DFT-r2SCAN predicts that Pd$_4$Y$_2$Zn$_5$ [Fmmm] has a volume of 18 Å³ per atom.

DFT-r2SCAN gives Ta2Ni3Si [P63/mmc] a volume of 13 Å³ per atom.

r2SCAN+U+rVV10 gives Cl$_6$MnPdRb [Cm] a volume of 25 Å³ per atom.

DFT-r2SCAN predicts that InNi$_6$Sb [Pmm2] has a volume of 13 Å³ per atom.

DFT-r2SCAN gives Ni$_4$Pt$_3$V$_2$ [P$\bar{1}$] a volume of 13 Å³ per atom.

r2SCAN+rVV10 predicts that Li$_3$PmSm$_2$Te$_6$ [C2/m] has a volume of 29 Å³ per atom.

DFT-r2SCAN gives ordered YGa$_{0.5}$Al$_{0.5}$ [P2$_1$/m] a volume of 25 Å³ per atom.

DFT-r2SCAN predicts that Yb2Cu(BO3)2 [C2/m] has a volume of 11 Å³ per atom.

r2SCAN+rVV10 predicts that SnTe$_6$Ti [C2/m] has a volume of 31 Å³ per atom.

DFT-r2SCAN predicts that ordered Hf$_{0.5}$Zr$_{0.5}$ [P$\bar{6}$m2] has a volume of 23 Å³ per atom.

r2SCAN+rVV10 predicts that AmGeRbS$_4$ [P2$_1$] has a volume of 27 Å³ per atom.

r2SCAN+U gives Tl3SrNi2F9 [P-3m1] a volume of 16 Å³ per atom.

DFT-r2SCAN gives AgAu3 [I4/mmm] a volume of 17 Å³ per atom.

DFT-r2SCAN gives ScMg3Au2 [Pmc21] a volume of 20 Å³ per atom.

r2SCAN+rVV10 gives Bi$_2$La$_5$Rh [Pnma] a volume of 32 Å³ per atom.

DFT-r2SCAN gives ZnO [I4/m] a volume of 14 Å³ per atom. Experiment gives ZnO (P63mc) a volume of 11.90 Å³/atom (298 K, diffraction).

r2SCAN+rVV10 gives Ca$_3$PZn [Pnma] a volume of 28 Å³ per atom.

r2SCAN+rVV10 gives B$_2$O$_6$Tl$_2$Zr [R$\bar{3}$m] a volume of 14 Å³ per atom.

r2SCAN+rVV10 gives C$_{12}$H$_{17}$NO$_4$ [P$\bar{1}$] a volume of 8 Å³ per atom.

DFT-r2SCAN gives La3GaSn6 [Cmmm] a volume of 28 Å³ per atom.

r2SCAN+rVV10 predicts that Cs$_3$NdPr$_2$Se$_6$ [C2/m] has a volume of 35 Å³ per atom.

DFT-r2SCAN predicts that Na3SrNp2S6 [C2/m] has a volume of 24 Å³ per atom.

DFT-r2SCAN gives Zr15N16 [P-1] a volume of 12 Å³ per atom.

r2SCAN+rVV10 gives Cs2AgLuBr6 [Fm-3m] a volume of 34 Å³ per atom.

r2SCAN+rVV10 predicts that PbSn3Se4 [Cmmm] has a volume of 27 Å³ per atom.

r2SCAN+rVV10 gives Br$_4$CsHg$_2$ [P1] a volume of 37 Å³ per atom.

DFT-r2SCAN gives YCu4Ge2 [P42/mnm] a volume of 15 Å³ per atom.

r2SCAN+U gives CaNp$_2$O$_8$Sr [C2/m] a volume of 13 Å³ per atom.

DFT-r2SCAN predicts that GaGe$_2$La$_8$ [C2/m] has a volume of 31 Å³ per atom.

DFT-r2SCAN predicts that AuBa$_3$In [Fmmm] has a volume of 38 Å³ per atom.

r2SCAN+rVV10 gives In$_4$MgTe$_8$Y$_3$ [R$\bar{3}$m] a volume of 32 Å³ per atom.

DFT-r2SCAN gives AgBaCaSr [P4mm] a volume of 41 Å³ per atom.